Computed values

* Hf₃ZrS₂Se₆ [P1, triclinic], neutral selenium-site vacancy (V(Se)) (site 4 of 4), 36-atom cell, from the pure elements: TM (remark: doubtful: it includes the strain energy of another functional's geometry) E_form 3.17 eV
* Ta₃Ni [Pm-3n, cubic], cobalt atom occupying a nickel lattice site (Co(Ni)), 1 in 8: HSE06 electronic density of states near the Fermi level (within about 0.4 eV) 0.703 states/eV per atom
* Ag3SiTe4 [Pmn21], (110) surface, 11.3 Å film: MACE-MPA-0 (machine-learned potential) surface energy σ 0.09 J/m^2
* CrNiP [Pnma, orthorhombic], (010) face, 7.0 Å film: HSE06 (remark: not the ground state; doubtful: it includes the strain energy of another functional's geometry) surface energy σ 1.69 J/m^2
* Nb₄VIr₅ [P4/mmm, tetragonal]: rev-vdW-DF2 electronic density of states near the Fermi level (within about 0.2 eV) 0.910 states/eV per atom
* FeIr₃ [Pm-3m, cubic], rhodium atom occupying an iridium lattice site (Rh(Ir)), 1 in 24: r2SCAN a-axis lattice constant 3.810 Å, average bond length at the dopant site (12 nearest neighbors) 2.693 Å, atomic volume change ΔΩ/Ω0 -0.125 %
* ScPt₃Al₂ [P6₃/mmc, hexagonal]: r2SCAN V/N 15.9 Å³ per atom
* half-Heusler ScRhTe, iridium atom occupying a rhodium lattice site (Ir(Rh)), 1 in 8: HSE06 substitutional energy 0.72 eV
* CaPtZn₃ [Cmcm, orthorhombic], (110) face, 10.3 Å film: HSE06 electronic density of states near the Fermi level (within about 0.2 eV) 0.330 states/eV per atom
* Sc₄AgCu₂Ga [R-3m, rhombohedral], (10-10) face, 5.4 Å film: HSE06 electronic density of states near the Fermi level (within about 0.2 eV) 0.563 states/eV per atom
* ZrSe2 [Pca21], (100) surface, 13.3 Å film: LAK (remark: doubtful: it includes the strain energy of another functional's geometry) surface energy σ 0.76 J/m^2
* TiO2-II [Pbcn]: LDA theoretical maximum bandgap in the neighbourhood of the Fermi energy 2.536 eV, theoretical energy gap between occupied and unoccupied states 2.536 eV [experiment: TiO2 (Pbcn): optical gap 3.18 eV (nanostructure, roughly, taken as an indirect gap, at an unstated temperature, by EELS and diffuse reflectance, on a nanocrystalline powder)]